defect chalcopyrite mercury gallium selenide | r2SCAN+rVV10 | volume 25.6 Å^3/atom
monoclinic InP3O9 (indium metaphosphate) (Cc) | r2SCAN+rVV10 | volume 13.0 Å^3/atom; vs measured: volume 13.12 Å³/atom (diffraction)
TaSe7F48 (R-3) | HSE06+D3 | volume 14.9 Å^3/atom
hexagonal AlZr4N3 (P63/mmc) | r2SCAN+rVV10 | volume 14.1 Å^3/atom
Pt2Mo-type VNi2 (Immm) | r²SCAN | volume 11.1 Å^3/atom; vs measured: volume 11.57 Å³/atom (diffraction)
LiYSiO4 (Pnma) | r²SCAN | volume 12.0 Å^3/atom
ZrTe3 (P21/m) | optB86b-vdW | volume 29.0 Å^3/atom; vs measured: volume 28.95 Å³/atom (293 K, diffraction)
orthorhombic HoGeSi (Cmcm) | LDA | volume 19.1 Å^3/atom
monoclinic Ti9O2N4 (C2/m) | r²SCAN | volume 11.3 Å^3/atom
trigonal Bi2Ge2Te5 | rev-vdW-DF2 | volume 31.2 Å^3/atom
tetragonal NaPd2Si2 (I4/mmm) | r²SCAN | volume 16.9 Å^3/atom
tetragonal ZnIn2SnP4 (I-4) | r2SCAN+rVV10 | volume 23.9 Å^3/atom
orthorhombic Ni2Pd (Immm) | r²SCAN | volume 12.2 Å^3/atom
gamma′-Ni3Ga | OFR2 | volume 11.0 Å^3/atom
monoclinic Ba2Rh2In (C2/c) | r2SCAN+rVV10 | volume 26.4 Å^3/atom
Mg2Zr (I4/mmm) | r²SCAN | volume 22.3 Å^3/atom